optB88-vdW gives BaV$_2$O$_5$(SeO$_3$) [Pnma] an enthalpy of formation of -2.4 eV/atom.
In the lab, PbCl2 (Pnma) shows a formation enthalpy of -359.4 kJ/mol, or -1.242 eV/atom (C23, 298.15 K). r2SCAN0 predicts that cotunnite (lead chloride) [Pnma] has an enthalpy of formation of -1.4 eV/atom.
As measured, InTe (I4/mcm) has a formation enthalpy of -17.2 kcal/mol, or -0.373 eV/atom (298 K). revPBE+D3 predicts that indium monotelluride-II has an enthalpy of formation of -0.3 eV/atom.
LAK gives alpha-cesium antimony chloride [P321] an enthalpy of formation of -1.7 eV/atom.
In the lab, Ni2MnIn (Fm-3m) shows a formation enthalpy of -98 kJ/mol, or -0.254 eV per atom (give or take 0.021, by direct reaction calorimetry). PBE+D3 predicts that Ni$_2$MnIn [Fm-3m] has an enthalpy of formation of -0.1 eV/atom.
When CrBr3 (R-3) is measured, the formation enthalpy is -1.121 eV/atom (298.15 K). DFT-r2SCAN gives rhombohedral chromium tribromide an enthalpy of formation of -1.1 eV/atom.
Measurements on LiOH (P4/nmm) find a formation enthalpy of -484.93 kJ/mol (298.15 K). revPBE+D3 predicts that LiOH [P4/nmm] has an enthalpy of formation of -1.6 eV/atom.
RPBE predicts that n = 2 Ruddlesden–Popper Sr$_3$Ti$_2$O$_7$ has an enthalpy of formation of -2.9 eV/atom.
Experiment gives CrF3 (R-3c) a formation enthalpy of -1113.9 kJ/mol, or -2.8862 eV/atom (298 K). BLYP gives CrF$_3$ (chromium(III) fluoride) [R-3c] an enthalpy of formation of -2.8 eV/atom.
RPBE predicts that In$_2$BP$_3$O$_{12}$ [P6$_3$/m] has an enthalpy of formation of -1.9 eV/atom.
BEEF-vdW predicts that Li$_2$In$_2$SiSe$_6$ [Cc] has an enthalpy of formation of -0.8 eV/atom.
As measured, Li3N (P6/mmm) has a formation enthalpy of -164.56 kJ/mol, or -0.42639 eV/atom (298 K). r2SCAN0 gives alpha-lithium nitride an enthalpy of formation of -0.4 eV/atom.
In experiments on YbCl2 (Pbca), the formation enthalpy is -800 kJ/mol (298 K). LAK gives YbCl$_2$ (ytterbium(II) chloride) [Pbca] an enthalpy of formation of -2.7 eV/atom.
Measurements on FeSi (P213) find a formation enthalpy of -19.2 kcal/mol (298 K, listed as formation energy). rev-vdW-DF2 gives ε-iron monosilicide [P2$_1$3] an enthalpy of formation of -0.5 eV/atom.
Experimentally, KOH (P21/m) has a formation enthalpy of -1.468 eV/atom (298 K). B3LYP gives KOH (potassium hydroxide) [P2$_1$/c] an enthalpy of formation of -1.4 eV/atom.
As measured, KTaO3 (Pm-3m) has a formation enthalpy of -1408 kJ/mol (perovskite, powder, calorimetry). HSEsol predicts that perovskite potassium tantalate has an enthalpy of formation of -2.8 eV/atom.
DFT (LDA) gives Dy$_3$Ga$_5$O$_{12}$ (dysprosium gallium garnet) [Ia-3d] an enthalpy of formation of -2.9 eV/atom.
As measured, CsH2PO4 (P21/m) has a formation enthalpy of -2.027 eV/atom (298 K). rVV10 predicts that paraelectric cesium dihydrogen phosphate has an enthalpy of formation of -1.9 eV/atom.
In the lab, ScF3 (Pm-3m) shows a formation enthalpy of -389.4 kcal/mol (298 K). PBE+D3 predicts that ScF$_3$ (scandium fluoride) [Pm-3m] has an enthalpy of formation of -4.0 eV/atom.
vdW-DF-cx predicts that K$_3$CdB$_5$O$_{10}$ [P2$_1$/c] has an enthalpy of formation of -2.3 eV/atom.
B3LYP predicts that double perovskite Sr$_2$CaWO$_6$ [P2$_1$/c] has an enthalpy of formation of -3.0 eV/atom.
In experiments on HfAl3 (I4/mmm), the formation enthalpy is -148 kJ/mol (give or take 0.021, at 300 K, by direct drop calorimetry). PBE+D3 gives D023 hafnium trialuminide an enthalpy of formation of -0.4 eV/atom.
When HgSO4 (Pmn21) is measured, the formation enthalpy is -707.5 kJ/mol (298 K). r2SCAN+D4 gives HgSO$_4$ (mercuric sulfate) [Pmn2$_1$] an enthalpy of formation of -1.2 eV/atom.
r2SCAN+rVV10, corrected for spin-orbit coupling predicts that ZrGeTe4 [Cmc21] has an enthalpy of formation of -0.6 eV/atom.
Experimentally, Ni2TiGa (Fm-3m) has a formation enthalpy of -170 kJ/mol, or -0.441 eV per atom (give or take 0.023, by high-temperature direct reaction calorimetry). OFR2 gives Heusler Ni$_2$TiGa [Fm-3m] an enthalpy of formation of -0.6 eV/atom.
rVV10 gives YNiC$_2$ [Amm2] an enthalpy of formation of -0.3 eV/atom.
B3LYP predicts that Ba$_5$Nb$_4$O$_{15}$ [P-3m1] has an enthalpy of formation of -3.2 eV/atom.
In the lab, YPd3 (Pm-3m) shows a formation enthalpy of -316 kJ/mol (direct synthesis calorimetry). DFT-PBE gives AuCu3-type YPd$_3$ an enthalpy of formation of -0.9 eV/atom.
BLYP gives danburite (CaSi$_2$B$_2$O$_8$) an enthalpy of formation of -2.8 eV/atom.
rVV10 predicts that Gd$_3$Ga$_5$O$_{12}$ garnet has an enthalpy of formation of -2.7 eV/atom.
DFT-PBE gives Mn$_5$Si$_3$O$_{12}$ garnet an enthalpy of formation of -2.0 eV/atom.
DFT-HSE06 gives Ba3Ho2P4S16 [Pbcn] an enthalpy of formation of -1.3 eV/atom.